Simulation summary

Calculations on Rb4Li2Gd3H11 in I4mm with GGA-PBE yield an atomic volume of 20 Å³/atom.

With r²SCAN+rVV10, we obtain for RhSbAs in Pmn2_1 an atomic volume of 20 Å³/atom.

Calculations on KAlSe2 in I-42d with GGA-PBE yield an atomic volume of 30 Å³/atom.

Calculations on Na2NiScO4 in P-1 with r²SCAN+U yield an atomic volume of 11 Å³/atom.

With GGA-PBEsol, we obtain for Tm6In2B in Fm-3m an atomic volume of 25 Å³/atom.

Calculations on Ba2CuReO6 in C2/c (no spin) with r²SCAN yield an atomic volume of 14 Å³/atom.

With r²SCAN, we obtain for Ge2(CN2)N2 in Pc an atomic volume of 14 Å³/atom.

Calculations on YCoNi4Si3 in Cmcm with r²SCAN yield an atomic volume of 13 Å³/atom.

With GGA-PBE, we obtain for PbSe in I4/mcm an atomic volume of 28 Å³/atom. As measured, PbSe (Fm-3m) has a volume of 28.45 Å³/atom (120 K, diffraction).

With r²SCAN, we obtain for YScB8 in P4/mbm an atomic volume of 10 Å³/atom.

With r²SCAN, we obtain for RbHg2 in P6/mmm an atomic volume of 36 Å³/atom.

With r²SCAN, we obtain for Ca2BeCrN4 in I-4 an atomic volume of 12 Å³/atom.

With r²SCAN, we obtain for Tl2MgF4 in I4/mmm an atomic volume of 16 Å³/atom.

With r²SCAN, we obtain for orthorhombic BaCu2Se2 (no spin) an atomic volume of 22 Å³/atom. Experiment gives BaCu2Se2 (Pnma) a volume of 21.75 Å³/atom (diffraction).

Calculations on CuNi2O3 in P3_121 with r²SCAN yield an atomic volume of 9 Å³/atom.

Calculations on LuScOs2 in Fm-3m with r²SCAN yield an atomic volume of 17 Å³/atom.